We ran LDA on boron nitride (No. 187) and found that its theoretical energy gap is 4.20 eV. In the lab, BN (P-6m2) shows an optical gap of 6.04 eV (deep-UV cryogenic micro-photoluminescence of the exciton). We ran PBE on the (100) facet of GeSc2Te4 (No. 119) (8.9 Å thick) and found that its theoretical energy gap is 0.60 eV. We ran HSE06+D3(BJ) on the (100) facet of SnGeSiN4 (No. 11) (14.2 Å thick) (remark: doubtful: the gap is so narrow that the bands may be crossed or inverted) and found that its theoretical energy gap is 0.05 eV. When a film with its surfaces parallel to the (11-20) planes of Mg2SrCO (thickness: approx. 8 Å, indexing: ordered cell) is calculated with PBEsol, the theoretical energy gap is 0.00 eV. We ran HSE06+D3(BJ) on the (010) facet of high-temperature lanthanum borate (5.1 Å thick) and found that its theoretical energy gap is 5.26 eV. We ran HSE06 on CdZnPb10Te12 (No. 12) and found that its theoretical energy gap is 0.71 eV. When the (010) facet of ordered Hf0.5Zr0.5O2 (No. 11) (7.1 Å thick) is calculated with PBEsol, the theoretical energy gap is 3.49 eV. When normal spinel Mg2SnO4 (Fd-3m) is calculated with PBE, the theoretical energy gap is 1.90 eV. When a sheet of W2MoS5Se (Cm) (1 layer) is calculated with LDA, the theoretical energy gap is 1.78 eV. When the (100) facet of ScBaO2I (No. 63) (9.1 Å thick) is calculated with HSEsol, the theoretical energy gap is 1.49 eV. When Mn2P2As3Br2Cl (Cm) is calculated with PBE, the theoretical energy gap is 0.00 eV. When Sn3S2Se4 (No. 146) is calculated with PBE+D3(BJ), the theoretical energy gap is 0.59 eV. We ran PBE on PbCsBrCl2 (No. 31) and found that its theoretical energy gap is 3.11 eV. In the lab, PbCsBrCl2 (alloy, Pnma) shows a band gap of 2.88 eV. When B1 sodium fluoride is calculated with HSE06@PBE, the theoretical energy gap is 8.49 eV. When it is measured, the band gap is 11.5 eV. We ran HSE06@PBE on InCsI2 (No. 164) and found that its theoretical energy gap is 2.99 eV. When the (111) surface of L12 Cu3Au (Pm-3m) (4.4 Å film) is calculated with PBE, the theoretical energy gap is 0.00 eV. Experimentally, bulk Cu3Au (Pm-3m) has a band gap of 0 eV (a metal, no gap). When the (010) facet of GaIn2As2Sb (No. 44) (13.1 Å thick) is calculated with PBE, the theoretical energy gap is 0.46 eV. We ran SCAN on an isolated sheet of ordered In0.5Ga0.5S (No. 160) (thickness 1 layer) and found that its theoretical energy gap is 2.34 eV. When TaYBr5Cl3 (No. 1) is calculated with HSE06@PBE, the theoretical energy gap is 2.71 eV. We ran PBE0 on Zn2MgCdO4 (No. 38) and found that its theoretical energy gap is 2.90 eV. When SnGeSi8C10 (No. 6) is calculated with vdW-DF-cx, the theoretical energy gap is 0.99 eV. We ran HSE06@PBE on ordered Al0.25Ga0.75N (No. 215) and found that its theoretical energy gap is 3.65 eV. Experiment gives Al0.25Ga0.75N (alloy, amorphous) an optical gap of 4.1 eV (film, from transmission cutoff near 300 nm, UV-visible transmission). We ran PBE+D3(BJ) on ordered InSe0.5S0.5 (No. 164) and found that its theoretical energy gap is 0.51 eV. We ran HSE06 on SnZrS4 (No. 74) and found that its theoretical energy gap is 1.07 eV.